Simulation summary

compound, symmetry, system, expt., functional, remark, top optical phonon [cm-1]
MoPt3Zn2, P4/mmm, -, -, PET-OMat-S (machine-learned potential), without LO-TO splitting, 217
orthorhombic GaAl2BSb4, "Amm2, #38", -, -, PET-OMAD-S (machine-learned potential), without LO-TO splitting, 474
Pt2AgGa2, P-3m1, on the lattice of Pt2ZnGa2, -, HISS, without LO-TO splitting, 228
orthorhombic lanthanum gallate, -, -1.5% biaxial strain parallel to (001), -, r²SCAN, without LO-TO splitting, 734
tetragonal beryllium calcium oxide BeCa3O4, "I-42m, #121", -, -, MACE-MPA-0 (machine-learned potential), doubtful: it relaxed to a cell whose proportions differ from the given one's by over 8%; without LO-TO splitting, 572
tetragonal silver zinc chloride Ag2ZnCl4, "I-4, #82", -, -, GGA-PBEsol, without LO-TO splitting, 282
monoclinic Si6GeCSn4, "C2, #5", -, -, PET-MAD-S 1.6 (machine-learned potential), without LO-TO splitting, 593
rhombohedral lutetium indium selenide LuInSe2, "R3m, #160", -0.5% biaxial strain parallel to (0001), -, r²SCAN, without LO-TO splitting, 169
orthorhombic intermetallic Sr2AgGa3, "Pmm2, #25", -, -, PET-OMAD-S (machine-learned potential), without LO-TO splitting, 215
orthorhombic ordered Mg0.5Zn0.5S0.25Te0.75, "Pmm2, #25", at the lattice parameters of Mg2Cd2STe3, -, MACE-MPA-0 (machine-learned potential), without LO-TO splitting, 273
orthorhombic hafnium niobium molybdenum carbide HfNbMo2C4, "Pmm2, #25", -, -, GGA-PBEsol, without LO-TO splitting, 684
tetragonal ordered RuRh2In2.5Ga0.5, "I4mm, #107", "+3% strain along the [110] axis, no transverse cell relaxation", -, r²SCAN, without LO-TO splitting, 219
PtZnGa, P-62m, -, -, PET-OMat-S (machine-learned potential), without LO-TO splitting, 211
tetragonal ordered Pt2Ge0.5Si0.5, "P4/mmm, #123", -, -, HISS, without LO-TO splitting, 389
Ca2WS5, C2, -, -, GGA-PBEsol, without LO-TO splitting, 465
orthorhombic cesium gold iodide Cs3Au2I, "Immm, #71", uniaxially strained by -3% along [001], -, HSE, without LO-TO splitting, 70
tetragonal KAg2SbSe4, "I-42m, #121", -, -, r²SCAN, without LO-TO splitting, 248
Ba4P2O, Cmce, +0.5% biaxial strain in the (001) plane, -, GGA-PBEsol, without LO-TO splitting, 385
solid hydrogen peroxide (HO), "P41212, #92", at 4 gigapascals, -, MACE-MPA-0+D3(BJ) (machine-learned potential), without LO-TO splitting, 3029
monoclinic Fr2Ga2P2O, "C2/m, #12", -, -, r²SCAN, without LO-TO splitting, 641
monoclinic ordered Ba0.5Sr0.5YSe3, "Cm, #8", -, -, r²SCAN, without LO-TO splitting, 225
Zn4STe3, Amm2, -, -, GGA-PBEsol, without LO-TO splitting, 267
rhombohedral sodium gallium hydride NaGaH, "R-3m, #166", -, -, MACE-MPA-0 (machine-learned potential), without LO-TO splitting, 1399
tetragonal SrSO4 (strontium sulfate), "I41/amd, #141", -, "SrSO4 (Pnma): highest zone-centre phonon 1190 cm⁻¹ (295 K, Raman spectroscopy)", GGA-PBEsol, without LO-TO splitting, 1090
tetragonal ordered In0.2Ga0.4Al0.4As, "I-4m2, #119", -, -, HSE, without LO-TO splitting, 385
V5Ge, Cmmm, at 15 GPa, -, GGA-PBEsol, without LO-TO splitting, 369
NiPt5Cu4Ga2, C2/m, at 8 GPa, -, MACE-MPA-0 (machine-learned potential), without LO-TO splitting, 245
Sn2STe, R-3m, at 2 GPa, -, rVV10, without LO-TO splitting, 162
orthorhombic AgAuCuTaTe4, "P222, #16", -, -, GGA-PBEsol, without LO-TO splitting, 208
cubic intermetallic MgYPt4, "F-43m, #216", -, -, r²SCAN, without LO-TO splitting, 248
rhombohedral lead magnesium sulfide Pb4MgS5, "R-3m, #166", at 1 gigapascals, -, r²SCAN, without LO-TO splitting, 289
Ti3Fe2Zn, P4/mmm, -, -, GGA-PBEsol, without LO-TO splitting, 348